cubic ScTiO3 (Pm-3m), under an applied pressure of 4 GPa; PBE+rVV10L; density of states N(E) averaged over approximately EF ± 0.2 eV 0.537 states/eV per atom
half-Heusler VNiAs; DFT (r2SCAN); magnetic moment per atom 0.67 μB/atom
rhombohedral VF3 (R-3c); DFT (PBE); D_calc 3.313 g cm⁻³; avg. NN distance rNN 1.947 Å; a-axis lattice constant 5.266 Å; c lattice constant 13.52 Å; average distance from the V site to its 6 nearest neighbors 1.947 Å [expt.: density = 3.363 g/cm³ (hexagonal), a = 5.168, c = 13.438 Å (diffraction)]
Hf2CoPt3Si4 (P-4m2); DFT (PBE); a-axis lattice constant 3.904 Å; c lattice constant 10.13 Å; D_calc 11.98 g cm⁻³; avg. NN distance rNN 2.459 Å; minimum distance from Hf to its nearest neighbors 2.968 Å; maximum first-shell bond length around hafnium 3.283 Å
cubic Cs2NaYCl6 (Fm-3m); DFT (PBEsol); a-axis lattice constant 10.66 Å; D_calc 3.240 g cm⁻³; avg. NN distance rNN 2.848 Å [expt.: a = 10.732 Å (X-ray powder diffraction)]
rhombohedral SnSb2S2Te2 (R3m); hybrid DFT (HSE06) (remark: doubtful: the step to a band edge, which was taken from another method's bands, may not hold here); calculated VBM–CBM gap 0.30 eV
trigonal Al4TeSeS2 (P3m1); r²SCAN+D3(BJ); formation energy -0.78 eV/atom
SnPbSe2 (P4/nmm); DFT (LDA); volume per atom 26.4 Å3/atom